First-principles data

compound; symmetry; method; result; experiment
CaAlAs; Cmcm, no. 63; r²SCAN; "electric field gradient V_zz at Ca -0.62 ×10²¹ V/m²; Ca-site field-gradient asymmetry parameter 0.05; magnitude of e²qQ/h at the Ca site 0.607 MHz; highest NQR transition frequency for Ca 0.130 MHz; electric field gradient V_zz at Al 3.42 ×10²¹ V/m²; Al-site field-gradient asymmetry parameter 0.86"; -
Mo₄BeB₃; Pmm2, no. 25; r²SCAN; "electric field gradient V_zz at Be 0.04 ×10²¹ V/m²; Be-site field-gradient asymmetry parameter 0.34; magnitude of e²qQ/h at the Be site 0.054 MHz; highest NQR transition frequency for Be 0.028 MHz"; -
Pd3Pb2As; Cmc21; r²SCAN; "electric field gradient V_zz at Pb -33.5 ×10²¹ V/m²; Pb-site field-gradient asymmetry parameter 0.98; electric field gradient V_zz at As 6.28 ×10²¹ V/m²; As-site field-gradient asymmetry parameter 0.68; magnitude of e²qQ/h at the As site 47.2 MHz; highest NQR transition frequency for As 25.4 MHz"; -
Mn₄CrS₈; R-3m, no. 166; r²SCAN; "electric field gradient V_zz at Cr -0.43 ×10²¹ V/m²; Cr-site field-gradient asymmetry parameter 0.00; magnitude of e²qQ/h at the Cr site 1.55 MHz; highest NQR transition frequency for Cr 0.774 MHz"; -
Sc₂HfNi₉; P6₃/mmc, no. 194; r²SCAN; "electric field gradient V_zz at Sc 0.17 ×10²¹ V/m²; Sc-site field-gradient asymmetry parameter 0.00; magnitude of e²qQ/h at the Sc site 0.911 MHz; highest NQR transition frequency for Sc 0.195 MHz; electric field gradient V_zz at Hf 20.0 ×10²¹ V/m²; Hf-site field-gradient asymmetry parameter 0.00"; -
Sr₂Zr₂Sb₂OF₂; I4/mmm, no. 139; r²SCAN; "electric field gradient V_zz at Sr 3.40 ×10²¹ V/m²; Sr-site field-gradient asymmetry parameter 0.10; magnitude of e²qQ/h at the Sr site 25.1 MHz; highest NQR transition frequency for Sr 4.18 MHz; electric field gradient V_zz at Zr 13.0 ×10²¹ V/m²; Zr-site field-gradient asymmetry parameter 0.33"; -
Na₂Ga₂GeSe₆; Fdd2, no. 43; r2SCAN+rVV10; "electric field gradient V_zz at Na 0.96 ×10²¹ V/m²; Na-site field-gradient asymmetry parameter 0.52; magnitude of e²qQ/h at the Na site 2.43 MHz; highest NQR transition frequency for Na 1.27 MHz; electric field gradient V_zz at Ga -3.02 ×10²¹ V/m²; Ga-site field-gradient asymmetry parameter 0.77"; -
Fe2Pd3Ag; P4/mmm; r²SCAN; "electric field gradient V_zz at Fe 3.02 ×10²¹ V/m²; Fe-site field-gradient asymmetry parameter 0.00; electric field gradient V_zz at Ag -0.71 ×10²¹ V/m²; Ag-site field-gradient asymmetry parameter 0.00"; -
Nb₂Fe₃Rh; P6₃/mmc, no. 194; r²SCAN; "electric field gradient V_zz at Rh 1.47 ×10²¹ V/m²; Rh-site field-gradient asymmetry parameter 0.00"; -
In₆ICl₅; C2/m, no. 12; r2SCAN+rVV10; "electric field gradient V_zz at I 11.9 ×10²¹ V/m²; I-site field-gradient asymmetry parameter 0.21; magnitude of e²qQ/h at the I site 199 MHz; highest NQR transition frequency for I 59.1 MHz"; -
Zn₃FeCr₈S₁₆; R3m, no. 160; r²SCAN; "electric field gradient V_zz at Fe 15.1 ×10²¹ V/m²; Fe-site field-gradient asymmetry parameter 0.00"; -
LaBiO3; P21/m; r²SCAN; "electric field gradient V_zz at La 5.46 ×10²¹ V/m²; La-site field-gradient asymmetry parameter 0.97; magnitude of e²qQ/h at the La site 27.2 MHz; highest NQR transition frequency for La 5.24 MHz; electric field gradient V_zz at Bi -49.7 ×10²¹ V/m²; Bi-site field-gradient asymmetry parameter 0.66"; -
HfTiTa₂B₄; Pmm2, no. 25; r²SCAN; "electric field gradient V_zz at Hf -7.46 ×10²¹ V/m²; Hf-site field-gradient asymmetry parameter 0.37; magnitude of e²qQ/h at the Hf site 608 MHz; highest NQR transition frequency for Hf 129 MHz; electric field gradient V_zz at Ti -1.88 ×10²¹ V/m²; Ti-site field-gradient asymmetry parameter 0.23"; -
NdNi4Cd; F-43m; r²SCAN; "electric field gradient V_zz at Nd 0.00 ×10²¹ V/m²; electric field gradient V_zz at Ni -1.39 ×10²¹ V/m²; Ni-site field-gradient asymmetry parameter 0.00; magnitude of e²qQ/h at the Ni site 5.43 MHz; highest NQR transition frequency for Ni 2.72 MHz; electric field gradient V_zz at Cd 0.00 ×10²¹ V/m²"; -
FeCo₅Ga₆; Immm, no. 71; r²SCAN; "electric field gradient V_zz at Fe -0.42 ×10²¹ V/m²; Fe-site field-gradient asymmetry parameter 0.97"; -
Ba₅Bi₂P; C2/c, no. 15; r2SCAN+rVV10; "electric field gradient V_zz at Bi 7.80 ×10²¹ V/m²; Bi-site field-gradient asymmetry parameter 0.98; magnitude of e²qQ/h at the Bi site 79.6 MHz; highest NQR transition frequency for Bi 12.2 MHz; electric field gradient V_zz at P 1.77 ×10²¹ V/m²; P-site field-gradient asymmetry parameter 0.79"; -
TiNiRhGe; I-4m2, no. 119; r²SCAN; "electric field gradient V_zz at Ti 0.49 ×10²¹ V/m²; Ti-site field-gradient asymmetry parameter 0.00; magnitude of e²qQ/h at the Ti site 2.92 MHz; highest NQR transition frequency for Ti 0.627 MHz; electric field gradient V_zz at Ni -2.30 ×10²¹ V/m²; Ni-site field-gradient asymmetry parameter 0.00"; -
KAgSe; P4/nmm, no. 129; r2SCAN+rVV10; "electric field gradient V_zz at K 0.45 ×10²¹ V/m²; K-site field-gradient asymmetry parameter 0.00; magnitude of e²qQ/h at the K site 0.649 MHz; highest NQR transition frequency for K 0.325 MHz; electric field gradient V_zz at Ag -0.011 ×10²¹ V/m²; Ag-site field-gradient asymmetry parameter 0.00"; -
TlYIn2Cl6; P21/c; r2SCAN+rVV10; "electric field gradient V_zz at Tl -5.73 ×10²¹ V/m²; Tl-site field-gradient asymmetry parameter 0.92; electric field gradient V_zz at Y -1.51 ×10²¹ V/m²; Y-site field-gradient asymmetry parameter 0.59; electric field gradient V_zz at In -1.57 ×10²¹ V/m²; In-site field-gradient asymmetry parameter 0.61"; -
chalcopyrite TlCuSe₂; -; r²SCAN; "electric field gradient V_zz at Tl 2.84 ×10²¹ V/m²; Tl-site field-gradient asymmetry parameter 0.00; electric field gradient V_zz at Cu 0.08 ×10²¹ V/m²; Cu-site field-gradient asymmetry parameter 0.00; magnitude of e²qQ/h at the Cu site 0.451 MHz; highest NQR transition frequency for Cu 0.226 MHz"; -
HgIBr₃; C2/m, no. 12; r2SCAN+rVV10; "electric field gradient V_zz at I 136 ×10²¹ V/m²; I-site field-gradient asymmetry parameter 0.31; magnitude of e²qQ/h at the I site 2260 MHz; highest NQR transition frequency for I 666 MHz"; -
Nb3Br7Cl; P3m1; r2SCAN+rVV10; "electric field gradient V_zz at Nb -2.74 ×10²¹ V/m²; Nb-site field-gradient asymmetry parameter 0.72; magnitude of e²qQ/h at the Nb site 21.2 MHz; highest NQR transition frequency for Nb 3.38 MHz; electric field gradient V_zz at Cl 1.65 ×10²¹ V/m²; Cl-site field-gradient asymmetry parameter 0.00"; -
BaBi₂Mo₄O₁₆; C2/c, no. 15; r²SCAN; "electric field gradient V_zz at Ba -14.2 ×10²¹ V/m²; Ba-site field-gradient asymmetry parameter 0.65; magnitude of e²qQ/h at the Ba site 81.2 MHz; highest NQR transition frequency for Ba 43.4 MHz; electric field gradient V_zz at Bi 8.17 ×10²¹ V/m²; Bi-site field-gradient asymmetry parameter 0.95"; -
Ba₂Rh₂Ge; C2/c, no. 15; r²SCAN; "electric field gradient V_zz at Ge 5.57 ×10²¹ V/m²; Ge-site field-gradient asymmetry parameter 0.35; magnitude of e²qQ/h at the Ge site 26.4 MHz; highest NQR transition frequency for Ge 4.36 MHz"; -
CsTlGeS₃; P-1, no. 2; r2SCAN+rVV10; "electric field gradient V_zz at Ge 7.43 ×10²¹ V/m²; Ge-site field-gradient asymmetry parameter 0.84; magnitude of e²qQ/h at the Ge site 35.2 MHz; highest NQR transition frequency for Ge 5.52 MHz"; -
LaIr₂GeAs; P4/nmm, no. 129; r²SCAN; "electric field gradient V_zz at La 1.09 ×10²¹ V/m²; La-site field-gradient asymmetry parameter 0.00; magnitude of e²qQ/h at the La site 5.43 MHz; highest NQR transition frequency for La 1.16 MHz; electric field gradient V_zz at Ge -4.14 ×10²¹ V/m²; Ge-site field-gradient asymmetry parameter 0.00"; -
Ti₄CuSnN₂; P-6m2, no. 187; r²SCAN; "electric field gradient V_zz at Cu -6.24 ×10²¹ V/m²; Cu-site field-gradient asymmetry parameter 0.00; magnitude of e²qQ/h at the Cu site 33.2 MHz; highest NQR transition frequency for Cu 16.6 MHz; electric field gradient V_zz at Sn -27.3 ×10²¹ V/m²; Sn-site field-gradient asymmetry parameter 0.00"; -
SrAgSbS3; P21/m; r²SCAN; "electric field gradient V_zz at Sb -12.1 ×10²¹ V/m²; Sb-site field-gradient asymmetry parameter 0.03; magnitude of e²qQ/h at the Sb site 158 MHz; highest NQR transition frequency for Sb 47.5 MHz"; -
Zr3AuP; Cmcm; r²SCAN; "electric field gradient V_zz at P -0.69 ×10²¹ V/m²; P-site field-gradient asymmetry parameter 0.42"; -
SiO2; I-43m; r²SCAN; "electric field gradient V_zz at Si -0.75 ×10²¹ V/m²; Si-site field-gradient asymmetry parameter 0.00; electric field gradient V_zz at O 9.30 ×10²¹ V/m²; O-site field-gradient asymmetry parameter 0.15; magnitude of e²qQ/h at the O site 5.76 MHz; highest NQR transition frequency for O 1.72 MHz"; SiO2 (P41212): field gradient asymmetry 0.125 (for O), quadrupole coupling 5.3 MHz (for O, for ¹⁷O)
HfSnO₄; I4₁/a, no. 88; r²SCAN; "electric field gradient V_zz at Hf 6.75 ×10²¹ V/m²; Hf-site field-gradient asymmetry parameter 0.00; magnitude of e²qQ/h at the Hf site 550 MHz; highest NQR transition frequency for Hf 118 MHz; electric field gradient V_zz at Sn 11.8 ×10²¹ V/m²; Sn-site field-gradient asymmetry parameter 0.00"; -
Na₂SrCdAs₂; Pmc2₁, no. 26; r2SCAN+rVV10; "electric field gradient V_zz at Sr 2.92 ×10²¹ V/m²; Sr-site field-gradient asymmetry parameter 0.23; magnitude of e²qQ/h at the Sr site 21.5 MHz; highest NQR transition frequency for Sr 3.57 MHz; electric field gradient V_zz at Cd -5.99 ×10²¹ V/m²; Cd-site field-gradient asymmetry parameter 0.94"; -